{"compound": "monoclinic Cs2CdSbH", "space_group": "P21/m", "method": "DD-RSH-CAM", "computed band gap [eV]": 2.3}
{"compound": "rhombohedral AsP3", "space_group": "R3", "method": "DD-r²SCANH", "computed band gap [eV]": 1.5}
{"compound": "monoclinic BaN3Cl", "space_group": "P21/m", "method": "HISS", "computed band gap [eV]": 5.9}
{"compound": "rhombohedral BaGdO2(11-20) surface", "space_group": "R-3m", "system": "5.3 Å film", "method": "HSE06", "computed band gap [eV]": 0.0}
{"compound": "monoclinic Pt5Al(100) surface", "space_group": "C2/m", "system": "11.5 Å film", "method": "HISS", "computed band gap [eV]": 0.0}
{"compound": "cubic Nb2VW(110) surface", "space_group": "Fm-3m", "system": "4.5 Å film", "method": "HSE06", "computed band gap [eV]": 0.0}
{"compound": "tetragonal SrPtAs", "space_group": "I41md", "method": "LDA", "computed band gap [eV]": 0.0, "experimental value": "SrPtAs (P63/mmc): band gap 0 eV (a metal, no gap)"}
{"compound": "monoclinic Sr4NbSb3O14", "space_group": "Cm", "method": "HSE06", "computed band gap [eV]": 2.4}